{"formula": "α-Li3N", "case": "under biaxial strain of +0.5% in the (0001) plane", "xc": "DFT-PBEsol", "a-axis lattice constant [Å]": 3.627, "c-axis lattice parameter [Å]": 3.847, "ρ [g/cm^3]": 1.319, "mean nearest-neighbour distance [Å]": 2.009, "minimum first-shell coordination distance d_min of Li [Å]": 1.924, "distance from lithium to the furthest atom in its first coordination sphere [Å]": 2.094, "measured": "unstrained Li3N (P6/mmm): a = 3.648, c = 3.875 Å (293 K, powder X-ray diffraction); unstrained Li3N (hexagonal, P6/mmm): density = 1.27 g/cm³ (298 K)"}
{"formula": "PtTiS2Se2", "sg": "#164", "case": "under biaxial strain of +1% in the (0001) plane", "xc": "rev-vdW-DF2", "remark": "doubtful", "DOS near EF (about ±0.2 eV) [states/eV per atom]": 0.340}
{"formula": "BiSb3Se6", "sg": "#8", "xc": "PBE+D3", "heat of formation [eV/atom]": -0.29}
{"formula": "C15 NbCo2", "sg": "Fd-3m", "xc": "DFT-PBE", "DOS near EF (about ±0.2 eV) [states/eV per atom]": 1.618, "near-EF spin polarization [%]": -6.80, "maximum atom-resolved spin moment [μ_B]": 0.243}
{"formula": "SnZnSc2", "sg": "#123", "xc": "SevenNet-l3i5 (machine-learned potential)", "remark": "doubtful: it relaxed to a cell whose proportions differ from the given one's by over 8%", "bulk modulus B0 [GPa]": 66}
{"formula": "TaNbCN", "sg": "P3m1", "case": "+2.4% biaxial strain in the (0001) plane", "xc": "DFT-PBE", "DOS near EF (about ±0.2 eV) [states/eV per atom]": 0.649, "ΔE vs. the undeformed cell [meV per atom]": 7.414, "mean biaxial stress (tension positive) [GPa]": 3.218}
{"formula": "body-centered cubic Au", "xc": "DFT-PBEsol", "cell volume per atom [Å³/atom]": 17.0, "measured": "Au (Fm-3m): volume = 16.88 Å³/atom (293 K, diffraction)"}
{"formula": "MnTe", "sg": "#194", "xc": "DFT-PBE", "remark": "doubtful", "DOS near EF (about ±0.2 eV) [states/eV per atom]": 0.332}
{"formula": "Au3Cu", "sg": "Pm-3m", "xc": "DFT-PBEsol", "Fermi-surface average of vF [10⁵ m/s]": 8.215}
{"formula": "Ni6FeMn", "sg": "#123", "case": "under biaxial strain of +1.5% in the (100) plane", "xc": "MACE-MPA-0 (machine-learned potential)", "ΔE vs. the undeformed cell [meV per atom]": 4.108, "mean biaxial stress (tension positive) [GPa]": 3.739}
{"formula": "Ba3Gd2WO9", "sg": "Immm", "xc": "PBE+U", "maximum atom-resolved spin moment [μ_B]": 6.830}
{"formula": "AlGaO3", "sg": "#8", "case": "(001) in-plane biaxial strain of -4.5%, no out-of-plane cell relaxation", "xc": "DFT-PBEsol", "mean nearest-neighbour distance [Å]": 1.791, "minimum first-shell coordination distance d_min of Ga [Å]": 1.791, "distance from gallium to the furthest atom in its first coordination sphere [Å]": 1.987}
{"formula": "perovskite CdCsF3", "xc": "DFT-PBEsol", "ρ [g/cm^3]": 5.668, "mean nearest-neighbour distance [Å]": 2.413, "a-axis lattice constant [Å]": 4.458, "⟨dNN⟩ (Cd site, 6-fold coordination) [Å]": 2.229, "measured": "density = 5.639 g/cm³ (perovskite (cubic), 298 K, X-ray), a = 4.47 Å"}
{"formula": "ordered Mg0.5Zn0.5O", "sg": "#156", "xc": "DFT-PBE", "cell volume per atom [Å³/atom]": 12.4}
{"formula": "ordered CdS0.5Se0.5", "sg": "#156", "xc": "DFT-PBE", "computed min. direct gap [eV]": 0.787}
{"formula": "Ti3Mo3C2N4", "sg": "P-3m1", "case": "on the lattice of Hf3Mo3C2N4", "xc": "DFT-PBE", "DOS near EF (about ±0.4 eV) [states/eV per atom]": 0.524}
{"formula": "BiTeCl", "sg": "#186", "case": "under biaxial strain of +1.5% in the (0001) plane", "xc": "PBE+D3(BJ)", "min. optical phonon freq. at Γ (imag. as negative) [cm-1]": 20.03}
{"formula": "PbSiGe2", "sg": "#115", "xc": "DFT-PBEsol", "cell volume per atom [Å³/atom]": 25.9}
{"formula": "NbScO4", "sg": "#115", "xc": "DFT-PBE", "computed energy gap [eV]": 1.89, "measured": "NbScO4 (monoclinic wolframite-type, P2/c): band gap = 4.8 eV (powder, UV-vis diffuse reflectance)"}
{"formula": "SbTe4", "sg": "#124", "case": "under biaxial strain of +2.4% in the (001) plane", "xc": "DFT-PBEsol", "cell volume per atom [Å³/atom]": 31.5}
{"formula": "VNbCSi", "sg": "R3m", "case": "-0.5% biaxial strain in the (0001) plane", "xc": "PET-OMat-S (machine-learned potential)", "cell volume per atom [Å³/atom]": 12.9}
{"formula": "YCoO3", "sg": "R-3c", "xc": "DFT-PBEsol", "computed energy gap [eV]": 0.27}
{"formula": "SnCuAg", "sg": "#107", "xc": "PET-OMAD-S (machine-learned potential)", "remark": "without LO-TO splitting", "maximum zone-center phonon frequency (no LO-TO splitting) [cm-1]": 176}
{"formula": "GaTe", "case": "atomically thin sheet, in-plane strain: +0.5%, biaxial", "xc": "PBE0@PBE", "EA [eV]": 2.90}
{"formula": "ordered In0.625Ga0.375Se0.625S0.375", "sg": "#6", "xc": "SevenNet-0+D3(BJ) (machine-learned potential)", "remark": "without LO-TO splitting", "maximum zone-center phonon frequency (no LO-TO splitting) [cm-1]": 295}
{"formula": "hcp Mg", "sg": "#194", "xc": "DFT-PBEsol", "cell volume per atom [Å³/atom]": 22.5, "measured": "volume = 23.79 Å³/atom (diffraction)"}
{"formula": "ordered Ge0.5Sn2.5N4", "sg": "#216", "xc": "DFT-PBEsol", "cell volume per atom [Å³/atom]": 12.7}
{"formula": "PbSiCSn", "sg": "#156", "case": "at a pressure of 8 GPa", "xc": "rev-vdW-DF2", "DOS near EF (about ±0.4 eV) [states/eV per atom]": 0.335}
{"formula": "InBNP", "sg": "#187", "xc": "DFT (LDA)", "min. optical phonon freq. at Γ (imag. as negative) [cm-1]": -441.2}
{"formula": "Mo3GeSi5", "sg": "#8", "xc": "DFT-PBE", "heat of formation [eV/atom]": -0.42}
{"formula": "ordered Mo0.25W0.75S2", "sg": "#25", "xc": "PET-OMAD-S (machine-learned potential)", "remark": "doubtful: it includes the strain energy of another functional's geometry", "heat of formation [eV/atom]": -0.93}
{"formula": "L12 Pt3In", "sg": "Pm-3m", "xc": "DFT-PBE", "remark": "without LO-TO splitting", "maximum zone-center phonon frequency (no LO-TO splitting) [cm-1]": 174}